{"formula": "GeO₂", "sg": "Pnma, #62", "xc": "DFT (PBEsol)", "remark": "doubtful: two programs disagree under PBEsol", "κl,avg (300 K) [W/m-K]": 11.93, "mean phonon thermal conductivity κph at 300 K, excluding phonon-isotope scattering [W/m-K]": 12.12, "experiment": "GeO2 (P42/mnm): thermal conductivity 52.9 W/(m K) (film, 1100 nm, along c, 300 K, time-domain thermoreflectance)"}
{"formula": "TiZr₂GeO₈", "sg": "C222, #21", "xc": "PET-OMAD-S (machine-learned potential)", "κl,avg (300 K) [W/m-K]": 4.839, "mean phonon thermal conductivity κph at 300 K, excluding phonon-isotope scattering [W/m-K]": 4.856}